Computed values

HSE06 predicts that IrSnTa (F-43m) has a formation energy of -0.7 eV/atom.
r2SCAN predicts that Cd13Na (Fm-3c) has a formation energy of 0.0 eV/atom.
r2SCAN predicts that nickel(II) sulfide (P213) has a formation energy of -0.4 eV/atom. When NiS (α) is measured, the formation enthalpy is -82 kJ/mol.
r2SCAN gives N3ThV (C2/c) a formation energy of -1.5 eV/atom.
r2SCAN gives Ni2In-type calcium fluoride a formation energy of -4.1 eV/atom. When CaF2 (Fm-3m) is measured, the formation enthalpy is -1228 kJ/mol (quoted from a thermochemical compilation).
r2SCAN predicts that RuSeSi (Pmn21) has a formation energy of -0.4 eV/atom.
r2SCAN+rVV10 gives La2S5Zr (Pnma) a formation energy of -2.3 eV/atom.
r2SCAN+rVV10 predicts that As4Cd4Si (P21) (no spin) has a formation energy of -0.1 eV/atom.
r2SCAN gives B10FeTh2 (Pbam) a formation energy of -0.6 eV/atom.
r2SCAN gives MgScAlTiO6 (R3) a formation energy of -3.4 eV/atom.
HSE06 predicts that 2H-BaNiO3 (P63/mmc) has a formation energy of -1.8 eV/atom.
r2SCAN predicts that CaLu2Mg2Ti3O12 (I41/acd) has a formation energy of -3.4 eV/atom.
r2SCAN+D4 predicts that CdCl4O2Tm2 (P-4m2) has a formation energy of -2.8 eV/atom.
r2SCAN predicts that Sr2Tl (P-62m) has a formation energy of -0.4 eV/atom.
r2SCAN gives Cu3GaS4 (Pmn21) a formation energy of -0.5 eV/atom.
r2SCAN predicts that C2Ta2Zr (Immm) has a formation energy of -0.8 eV/atom.
r2SCAN+U predicts that MgFe2F6 (Pnnm) has a formation energy of -2.9 eV/atom.
r2SCAN predicts that CuNi4SbSc2Sn4Ti3 (Imm2) has a formation energy of -0.6 eV/atom.
HSE06 predicts that Ga2GeHgP4 (Pmn21) has a formation energy of -0.3 eV/atom.
r2SCAN predicts that Ga3Zn (Pm-3m) has a formation energy of 0.1 eV/atom.
r2SCAN gives ScTi2B4N (R3m) a formation energy of -1.3 eV/atom.
r2SCAN+rVV10 gives BiIrSe3 (Pnma) a formation energy of -0.4 eV/atom.
r2SCAN+U gives Cu2O8Pd3 (C2/m) a formation energy of -0.6 eV/atom.
r2SCAN predicts that Sc9Ti4N14 (P-1) has a formation energy of -2.0 eV/atom.